First-principles data

| compound | symmetry | method | result | experimental value |
|---|---|---|---|---|
| CuGaSeS | I212121 | HSE06 | calculated minimum direct band gap 1.74 eV | CuGaSeS (I-42d): band gap = 2.08 eV (experimental value quoted from Samanta) |
| LiSrAsO4 | P61 | HSE06 | calculated minimum direct band gap 6.13 eV | - |
| ZrAuIn | F-43m | HSE06 | calculated minimum direct band gap 0.88 eV; calculated band gap in the presence of spin-orbit coupling 0.58 eV | - |
| Na2AgAs | Cmcm | HSE06 | calculated minimum direct band gap 1.24 eV | - |
| Ti2VO4 | C2/m | r2SCANh | calculated minimum direct band gap 1.62 eV; crystallographic density Dx 4.56 g/cm3; energy relative to the most stable decomposition products 28 meV atom⁻¹ | - |
| zabuyelite (dilithium carbonate) | - | HSE06 | calculated minimum direct band gap 7.33 eV | optical gap = 7.5 eV (roughly, between 7.1 and 7.6 eV by the onset's assumed shape, at 295 K, by reflection electron energy loss spectroscopy) |
| Cu2GaBSe4 | I-4 | HSE06 | calculated minimum direct band gap 2.11 eV; calculated band gap in the presence of spin-orbit coupling 2.04 eV | - |
| CdCr2Te4 | Fd-3m | HSE06 | calculated minimum direct band gap 0.82 eV | - |
| Li3SrCuN2 | I41md | HSE06 | calculated minimum direct band gap 1.53 eV; calculated band gap in the presence of spin-orbit coupling 1.32 eV | - |
| ZnPdTeO6 | P-31c | HSE06 | calculated minimum direct band gap 3.30 eV | - |
| Cd2TeSe | P-4m2 | HSE06+D3 | calculated minimum direct band gap 1.42 eV; calculated band gap in the presence of spin-orbit coupling 1.18 eV; crystallographic density Dx 5.87 g/cm3; energy relative to the most stable decomposition products 15 meV atom⁻¹ | - |
| MgBeTe2 | I-42d | HSE06 | calculated minimum direct band gap 2.86 eV | - |
| LiCaPaF8 | Pmmm | HSE06 | calculated minimum direct band gap 6.47 eV | - |
| AgCuHgSiS4 | I-4 | HSE06 | calculated minimum direct band gap 1.46 eV | - |
| triclinic cupric tungstate | - | r2SCAN | calculated minimum direct band gap 1.30 eV | - |
| Mg4HgS5 | I4/m | HSE06 | calculated minimum direct band gap 2.11 eV; calculated band gap in the presence of spin-orbit coupling 1.44 eV | - |
| Ag2HgSiSe4 | I-42m | HSE06 | calculated minimum direct band gap 0.99 eV; crystallographic density Dx 6.07 g/cm3; energy relative to the most stable decomposition products 5 meV atom⁻¹ | - |
| HfTi3O8 | P2/c | HSE06 | calculated minimum direct band gap 4.60 eV; crystallographic density Dx 5.85 g/cm3; energy relative to the most stable decomposition products 40 meV atom⁻¹ | - |
| AgCd2AlTe4 | I-42m | HSE06 | calculated minimum direct band gap 1.83 eV | - |
| Ag2Mo3Te3O16 | C2 | HSE06 | calculated minimum direct band gap 3.40 eV; calculated band gap in the presence of spin-orbit coupling 3.24 eV | band gap = 2.85 eV, band gap = 2.85 eV |
| tetragonal SrHfO3 | I4/mcm | HSE06 | calculated minimum direct band gap 5.78 eV; calculated band gap in the presence of spin-orbit coupling 5.64 eV | SrHfO3 (Pnma): band gap = 6.1 eV (film, spectroscopic ellipsometry); SrHfO3 (cubic perovskite, Pm-3m): band gap = 6.1 eV |
| SrCa2P2 | P-3m1 | HSE06 | calculated minimum direct band gap 2.74 eV; calculated band gap in the presence of spin-orbit coupling 2.34 eV | - |
| MgMn8Si10O30 | P1 | HSE06 | calculated minimum direct band gap 2.03 eV; crystallographic density Dx 3.58 g/cm3; energy relative to the most stable decomposition products 49 meV atom⁻¹ | - |
| MgGa2GeN4 | I-42m | HSE06 | calculated minimum direct band gap 3.43 eV; calculated band gap in the presence of spin-orbit coupling 3.43 eV | - |
| In2SbP | I-42d | HSE06 | calculated minimum direct band gap 0.76 eV | - |
| elpasolite Cs2KScCl6 | - | HSE06 | calculated minimum direct band gap 5.69 eV | - |
| CuInSnSe4 | I-4 | HSE06 | calculated minimum direct band gap 1.26 eV | - |
| CsSe4 | Pbcm | HSE06 | calculated minimum direct band gap 1.67 eV; calculated band gap in the presence of spin-orbit coupling 1.62 eV | - |
| Ba5Y8Mn4O21 | I4/m | HSE06 | calculated minimum direct band gap 3.24 eV | - |
| LiCaP3O9 | P-1 | HSE06 | calculated minimum direct band gap 7.85 eV | - |
| SnAs2S6 | R3 | HSE06 | calculated minimum direct band gap 2.15 eV | - |
| Ca3P2 | P-3m1 | HSE06 | calculated minimum direct band gap 2.66 eV | - |